Calculated properties

Compound & Symmetry & Case & Theory & Remark & Volume [Å³/atom] & experiment \\
\hline
Fe2Ga2S5 & P-3m1, No. 164 & - & BEEF-vdW & not the ground state & 20.0 & - \\
Cs2BaCd2S4 & C2/m, No. 12 & - & r²SCAN & - & 32.5 & - \\
YbFe2O4 & C2/m, No. 12 & - & PET-OMat-S (machine-learned potential) & - & 12.7 & YbFe2O4 (R-3m): volume 12.33 Å³/atom (diffraction) \\
TiC (titanium carbide) & Cmmm, No. 65 & - & PET-OMat-S (machine-learned potential) & - & 10.6 & TiC (Fm-3m): volume 10.13 Å³/atom (diffraction) \\
HgCoC4N4Se4 & I-4, No. 82 & - & PET-OMat-S+D3(BJ) (machine-learned potential) & doubtful: it relaxed to a cell whose proportions differ from the given one's by over 8% & 21.0 & volume 21.00 Å³/atom (213 K, diffraction) \\
Hf2Ti2In & Pmmm & +1% biaxial strain in the (001) plane & PET-OMAD-S (machine-learned potential) & - & 19.7 & - \\
In4GaN5 & I-4, No. 82 & under biaxial strain of +2.4% in the (001) plane & r²SCAN & - & 14.9 & - \\
CuGePSe & R3m, No. 160 & under biaxial strain of -0.75% in the (10-10) plane & r²SCAN & - & 20.2 & - \\
Sc3IrZn2 & P4/mmm, No. 123 & - & PBEsol & - & 17.4 & - \\
Li2BaCrO4 & I-42m, No. 121 & - & r²SCAN & - & 13.0 & - \\
Zr3S4SeTe & P3m1, No. 156 & - & rev-vdW-DF2 & - & 23.9 & - \\
Pt7Ni & Fm-3m, No. 225 & NSP calculation & PBEsol & - & 14.5 & - \\
In3Al2N4Sb & R3m, No. 160 & under 1.5 GPa & LDA & - & 16.0 & - \\
Ba2Ir2Al7Sn & P2/m, No. 10 & - & HSE06 & - & 21.8 & - \\
wurtzite mercury sulfide & P6_3mc, No. 186 & - & r²SCAN & - & 26.2 & HgS (F-43m): volume 25.05 Å³/atom (diffraction) \\
davemaoite (calcium metasilicate) & Pm-3m, No. 221 & - & r²SCAN & - & 9.1 & CaSiO3 (P-1): volume 13.23 Å³/atom (diffraction) \\
Pd7PbSb2 & Fmmm & - & PBEsol & doubtful: it relaxed to a cell whose proportions differ from the given one's by over 8% & 17.9 & - \\
CdScBi & P4/nmm & - & r²SCAN & - & 26.5 & - \\
Fe7Si2O12 & C2/c, No. 15 & - & LDA & - & 9.6 & - \\
HfZr2SiC4 & P3m1, No. 156 & under 2.5 GPa & r²SCAN & - & 14.6 & - \\
paramontroseite vanadium dioxide & - & under biaxial strain of -2.4% in the (010) plane & r²SCAN & - & 10.1 & unstrained VO2 (Pnma): volume 11.21 Å³/atom (diffraction) \\
CoPd3 & Pmmn & - & EAM (force field) & - & 14.0 & - \\
BaZrTi2O7 & C2, No. 5 & - & rigid-ion Morse (force field) & - & 15.2 & - \\
Cu3Ag2Sn & Amm2, No. 38 & +3.6% uniaxial strain parallel to [100] & PET-OMat-S (machine-learned potential) & - & 15.8 & - \\